Simulation summary

Within PBE, the (112̄0) facet of GaInAsSb in R3m (8.8-Å-thick slab) is found to have an E_vac − E_CBM of 4.00 eV.
Within LDA, the (11-20) surface of trigonal BaSi2 in P-3m1 (4.1 Å film) is found to have a work function Φ of 3.48 eV.
Within PBE, Zr(In) in InHF₂ in P4/mmm (sublattice concentration 1/8) is found to have a unit cell dimension a of 4.294 angstrom, a lattice constant c of 3.769 angstrom, a ⟨d⟩ from the doped site to its 2 NNs of 1.985 angstrom and a volume change per atom of 3.936 %.
Within PBE, Si substituting for Ga (site 2 of 3) in Ga6AsN5 in P31m (1 in 18) is found to have a unit cell dimension a of 5.842 angstrom, a lattice constant c of 5.405 angstrom, a ⟨d⟩ from the doped site to its 4 NNs of 1.816 angstrom and a volume change per atom of -0.103 %.
Within r2SCAN, anti-ThCr2Si2-type BiLa₂O₂ is found to have a unit cell dimension a of 4.074 angstrom and a lattice constant c of 14.23 angstrom. In experiments on it, a = 4.084 Å (powder).
Within PBE, a sheet of SnGeCr2Te6 is found to have a CBM effective mass of 0.65 m₀.
Within r2SCAN, a 2D sheet of GaAl₅Se₆ is found to have a mean NN distance of 2.443 angstrom, a thickness between the outermost atoms of 4.878 angstrom, a unit cell dimension a of 3.759 angstrom, a unit-cell edge length b of 19.52 angstrom and a mean nearest-neighbour (NN) distance of aluminum for a coordination number of 4 of 2.475 angstrom.
Within MACE-MPA-0 (machine-learned potential), ZnHgCdTe₃ in P3m1 is found to have a softest optical mode frequency at q = 0 (negative if unstable) of 25.20 cm⁻¹.
Within rev-vdW-DF2, a 2D sheet of MoWSe₄ in C2/m (2 monolayers) is found to have an E_vac − E_CBM of 3.94 eV.
A sheet of MnPSe3 in C2/m (2 layers) was studied in rev-vdW-DF2, where its net magnetic moment μ equals 0.91 Bohr magnetons per atom.
The (0 1 0) facet of ZnMgO₂ in C2/m (7.5-Å-thick slab) was studied in PBEsol, where its ionization energy equals 4.80 eV.
PtNiSi in F-43m was studied in PET-OMat-S (machine-learned potential) (remark: without LO-TO splitting), where its highest phonon wavenumber at q = 0 (without LO–TO splitting) equals 355 cm⁻¹.
N(O) (3-fold site) in zirconia (ZrO₂) in Pca2₁ (12.5% N-doped) was studied in r2SCAN, where its total spin moment per cell equals 1 Bohr magnetons.
KCsCl₂ in Cmcm was studied in LDA (remark: doubtful: it includes the strain energy of another functional's geometry), where its heat of formation equals -2.12 eV/atom.
Within PBEsol, B8 magnesium telluride is found to have a volume per atom of 25.8 Å3/atom. Experiment gives MgTe (P63mc) a volume of 33.00 Å³/atom (diffraction).
Within PBEsol, the (110) surface of CoNiCu in I4mm (8.8 Å film) (remark: doubtful: it includes the strain energy of another functional's geometry) is found to have an E_surf of 2.71 J m⁻².
Within r2SCAN, Bi(S) in Li₄SSe in R3̄m (sublattice concentration 1/4) (remark: doubtful) is found to have a total spin moment per cell of 1 Bohr magnetons and a maximum local spin moment of 0.253 Bohr magnetons.
Within PBEsol+U, HfTiO4 in I-4m2 is found to have a volume per atom of 12.7 Å3/atom.
Within LDA, NbSnTe4 in P2/m is found to have a density of states within about 0.4 eV of the Fermi energy of 0.520 states/eV per atom.
Within HSE06, the (1 1 0) facet of thorium silicate (ThSiO₄) in I4₁/amd (12.6-Å-thick slab) is found to have an ionization energy of 8.10 eV.
MoW₂S₅Se in Cm was studied in rev-vdW-DF2 (remark: doubtful), where its CBM effective mass equals 0.60 m₀.
Neutral V(Ba) in dibarium nitride (Ba₂N) in R3̄m (simulation box of 36 atoms) was studied in PBEsol, where its mean outward displacement of first-shell atoms from the defect site equals 0.408 angstrom and its maximum atomic displacement in the host lattice equals 0.433 angstrom.
The (0 0 1) facet of CoRuSi₂ in P2₁ (9.1-Å-thick slab) was studied in PBEsol, where its mean NN distance equals 2.325 angstrom, its vertical distance between the film's topmost and bottommost nuclei equals 7.569 angstrom and its shortest interatomic distance equals 2.263 angstrom.
Within PBE, the (110) surface of zinc-blende CdSe in F-43m (6.6 Å film) is found to have a mean NN distance of 2.626 angstrom, a vertical distance between the film's topmost and bottommost nuclei of 4.690 angstrom and a shortest interatomic distance of 2.607 angstrom.
Within HSE06, the (1 1 1) facet of FeSr₂H₆ in Fm3̄m (17.2-Å-thick slab) (remark: doubtful) is found to have a calculated energy gap of 2.77 eV.
Within r2SCAN, hafnium (Hf) in Cmcm (biaxially strained by +0.75% in the (101̄0) plane) is found to have a density of states within about 0.4 eV of the Fermi energy of 0.765 states/eV per atom.
The (112̄0) facet of GeSi₄C in P3m1 (3.6-Å-thick slab) was studied in PBEsol, where its E_vac − E_CBM equals 4.43 eV.
A sheet of 1T-PtSe2 in P-3m1 (1 layer) was studied in PBE+D3(BJ), where its energy of cleavage equals 0.66 J m⁻².
Within PBEsol, V₃Al₃N₈ in R3 (remark: doubtful) is found to have a heat of formation of -0.83 eV/atom.
Ag(In) in bcc indium (sublattice concentration 1/32) was studied in PBE (remark: doubtful), where its density of states within about 0.4 eV of the Fermi energy equals 0.477 states/eV per atom.
Within LDA, Pb2AlGa3O8 in P1 is found to have a volume per atom of 14.3 Å3/atom.
Ba₆SiGeI₄ in Fdd2 was studied in PW91 (remark: doubtful), where its CBM effective mass equals 0.46 m₀.